First-principles data

G0W0 with spin-orbit coupling gives KSrVO4 in P212121 a theoretical band gap of 6.59 eV.
r²SCAN gives the (001) surface of Sc2Ni2In in P4/mbm (no spin) a γ_surf of 1.57 J/m^2.
r2SCAN+rVV10 predicts that orthorhombic Ba2P2O7 in Pnma has a ΔE_f of -3.06 eV atom⁻¹.
r²SCAN predicts that a (11-20)-oriented surface of hexagonal CdS has a molecular H2 adsorption energy (DFT, r2SCAN) of -0.06 eV.
HSE06 gives orthorhombic TlAgTe (thallium silver telluride) in Pnma a theoretical lowest direct bandgap of 1.22 eV and a theoretical band gap including spin-orbit coupling of 0.81 eV.
r²SCAN predicts that trigonal K16Na16TiO3(TeO3)15 in P3 has a volume of 17.6 Å^3/atom.
r²SCAN gives hexagonal Mg5Rh2 intermetallic in P63/mmc a formation energy of the most stable exchange antisite pair of 1.48 eV.
r²SCAN gives tetragonal SrZn11 intermetallic in I41/amd a density ρ of 7.02 g/cc, an energy relative to the most stable decomposition products of 16 meV per atom, a cohesion energy of 1.71 eV atom⁻¹ and a density of states at the Fermi level of 0.16 per eV per atom.
GGA-PBEsol gives V7Ga in I4/mmm a magnetic moment per atom of 0.00 Bohr magnetons per atom.
r²SCAN gives monoclinic Ba3Au3Zn intermetallic in C2/m a magnetic moment per atom of 0.00 Bohr magnetons per atom.
r2SCAN+rVV10 gives the (010) surface of AgMgGaTe3 in Cm an EA (semi-local DFT) of 4.26 eV and an ionization potential (semilocal DFT) of 4.92 eV.
r²SCAN gives tetragonal ZrZnGe2 (zirconium zinc germanide) in P4/nmm a ΔE_f of -0.47 eV atom⁻¹.
r²SCAN gives a (100)-oriented surface of monoclinic YP5 (yttrium phosphide) in P21/m (remark: may be polar) a γ_surf of 1.25 J/m^2.
r²SCAN predicts that Ni3Cu2Al in P-3m1 (remark: the magnetic order is undecided) has a maximum local magnetic moment of 0.22 Bohr magnetons, a volume magnetization μ_0M of 0.10 T, an absolute value of the spin polarization at E_F of 52 % and a ferromagnetic stabilization energy relative to the lowest competing magnetic order of 2 meV per magnetic atom.
r²SCAN gives a (001)-oriented surface of monoclinic TaAl3 intermetallic in C2/m (slab: large) a ΔE_H* (r2SCAN) of 0.19 eV, an OH adsorption energy using the regularized-restored SCAN (r²SCAN) functional of -1.034 eV and a r2SCAN adsorption energy of H relative to that of OH of 1.22 eV.
r2SCAN+rVV10 predicts that CoB in Pnma has a volume of 7.5 Å^3/atom. Experimentally, it has a volume of 7.86 Å³/atom (diffraction).